Simulation summary

DFT-HSE06 run on B1 LiH finished: computed band gap = 3.97 eV
DFT-r2SCAN run on Zr8O3N2 (R-3m, #166) finished: phonon-limited resistivity at 300 K = 118.1 μΩ cm
Boltzmann equation in r2SCAN+rVV10, with Sr's mass set to 300 run on SrW4O12 (Im-3m), temperature: 300, grain: 20, mass of: Sr, mass: 300.0 finished: mean width of the phonons, as a share of their frequency, at 300 K by the Boltzmann equation in r2SCAN, with one element's mass changed = 1.37 %, share of the lattice thermal conductivity that is tunnelling between modes at 300 K by the Boltzmann equation in r2SCAN, with one element's mass changed = 5.31 %, share of the heat-carrying phonons' scattering that is by four-phonon collisions at 300 K by the Boltzmann equation in r2SCAN, with one element's mass changed = 7.8 %, free path beyond which half of the heat is carried at 300 K by the Boltzmann equation in r2SCAN, with one element's mass changed = 22.3 nm
DFT-HSE06 run on Ru-In compound RuIn3 (P42/mnm, #136) finished: lattice thermal conductivity along a at 300 K by the Boltzmann equation in HSE06 = 4.53 W/(m K), lattice thermal conductivity along b at 300 K by the Boltzmann equation in HSE06 = 4.53 W/(m K), lattice thermal conductivity along c at 300 K by the Boltzmann equation in HSE06 = 3.80 W/(m K), free path beyond which half of the heat is carried at 300 K by the Boltzmann equation in HSE06 = 55.0 nm, mean lattice thermal conductivity with one isotope of each element at 300 K by the Boltzmann equation in HSE06 = 4.31 W/(m K), share of the heat-carrying phonons' scattering that is by four-phonon collisions at 300 K by the Boltzmann equation in HSE06 = 4.6 %; vs measured: thermal conductivity = 2 W/(m K) (polycrystal, 290 K, steady state), thermal conductivity = 5.5 W/(m K) (300 K, less the electrons' part, lattice part)
r2SCAN+rVV10 run on Mg3ZnTe4 (I-42m) finished: volume = 32.0 Å³/atom
r2SCAN+U, with HSE06's ε∞ run on Ca2NiWO6 (P21/c) finished: static permittivity = 18.4
r2SCAN+rVV10 run on CaPb3Se4 (Pm-3m) finished: energy of formation = -1.07 eV/atom
r2SCAN+rVV10 run on neodymium yttrium chloride NdYCl3 (C2/m, #12) finished: lattice thermal conductivity along a at 300 K by the Boltzmann equation in r2SCAN = 2.25 W/(m K), lattice thermal conductivity along b at 300 K by the Boltzmann equation in r2SCAN = 6.41 W/(m K), lattice thermal conductivity along c at 300 K by the Boltzmann equation in r2SCAN = 2.31 W/(m K), free path beyond which half of the heat is carried at 300 K by the Boltzmann equation in r2SCAN = 29.4 nm, mean lattice thermal conductivity with one isotope of each element at 300 K by the Boltzmann equation in r2SCAN = 3.99 W/(m K), share of the heat-carrying phonons' scattering that is by four-phonon collisions at 300 K by the Boltzmann equation in r2SCAN = 6.3 %
DFT-r2SCAN run on cerium zirconium oxide Ce2Zr2O7 (Fd-3m, #227) finished: volume = 14.1 Å³/atom
r2SCAN+rVV10 run on ZnAs (Pbca), (101) surface finished: surface energy = 0.76 J/m2
DFT-r2SCAN run on sulvanite NbCu3Se4(110) surface finished: surface energy = 0.61 J/m2
derived from displacements and Berry phases for the dielectric response (r2SCAN) run on potassium manganese oxide K4MnO4 (P-1, #2) finished: lowest polar vibration = 82 cm⁻¹
DFT-r2SCAN run on pyrochlore V2Dy2O7 finished: density = 7.18 g/cm³, energy above competing phases = 55 meV/atom, states at Fermi level = 0.08 per eV per atom
DFT-r2SCAN run on HfAu (P4/mmm) finished: largest atomic moment = 0.25 μB, magnetisation = 0.00 T, size of the spin polarisation at Fermi level = 0.00 %, lead of parallel spins over the best other order = -8 meV per magnetic atom
DFT-r2SCAN run on thallium barium tin telluride Tl2BaSnTe4 (I-42m, #121) finished: energy of formation = -0.77 eV/atom
DFT-HSE06 run on kesterite SnZnAg2Te4 finished: computed least direct gap = 0.85 eV